Simulation summary

DFT-HSE06 run on NaCl-type UN finished: theoretical E_gap = 0.00 eV [measured: band gap 0 eV (a metal, no gap)]
DFT-PBEsol run on orthorhombic SnS [No. 19] finished: formation enthalpy = -0.48 eV per atom [measured: SnS (Pnma): formation enthalpy -100 kJ/mol (298 K)]
DFT (LDA) run on α-Li2O, Ru dopant on a Li site (RuLi), site fraction 1/32 finished: M_tot per cell = 3 μ_B, maximum local spin moment = 1.971 μ_B
DFT-r2SCAN run on monoclinic Co2AgCu [No. 8], neutral Cu-on-Co antisite defect (CuCo) (next to 9 Co and 3 Cu), 36-atom host supercell finished: DOS near EF (about ±0.4 eV) = 0.595 states/eV per atom, spin polarization ratio near the Fermi energy = -56.73 %, M_tot per cell = 31.46 μ_B, maximum local spin moment = 2.014 μ_B
DFT-r2SCAN run on monoclinic Hg3Zn2Te5 [No. 5], Ag dopant on a Hg site (AgHg) (site 2 of 2), site fraction 1/9 finished: lattice constant a = 14.17 Å, unit cell dimension b = 6.343 Å, c = 10.02 Å, average distance from the dopant site to its 4 nearest neighbors = 2.766 Å, volume change per atom = -0.967 %
DFT-PBEsol run on tetragonal Sr2AgGa [No. 123] (remark: without LO-TO splitting) finished: ω_max(Γ) = 122 1/cm
DFT-r2SCAN run on tetragonal Ni4Cu3Zn [No. 139] finished: DOS near EF (about ±0.4 eV) = 1.308 states/eV per atom
DFT-PBEsol run on hexagonal MoN [No. 194], neutral missing N atom (VN), N-rich environment, 32 atoms per supercell finished: E_f = 1.77 eV
MACE-MPA-0 (machine-learned potential) run on NbNi [P4/nmm] finished: elastic tensor component C44 = 65.12 GPa, Poisson's ratio (Hill) = 0.358
DFT-PBEsol run on tetragonal Ni12AgSn3 [No. 123], Co dopant on a Ni site (CoNi) (site 1 of 5), with 8.33% cobalt finished: DOS near EF (about ±0.4 eV) = 1.059 states/eV per atom, spin polarization ratio near the Fermi energy = -27.89 %, M_tot per cell = 3.348 μ_B, maximum local spin moment = 1.811 μ_B
PET-OMat-S (machine-learned potential) run on rhombohedral Mn3GeC [No. 166], Pb dopant on a Ge site (PbGe), site fraction 1/7 finished: substitution energy E_sub = 1.19 eV
DFT-PBEsol run on tetragonal Rb2TeCl6 [No. 87] finished: shear modulus (VRH average) = 4.69 GPa, isotropic Young's modulus in the Voigt–Reuss–Hill (VRH) scheme = 12.36 GPa, elastic tensor component C11 = 21.42 GPa, elastic tensor component C12 = 6.26 GPa, elastic tensor component C13 = 8.42 GPa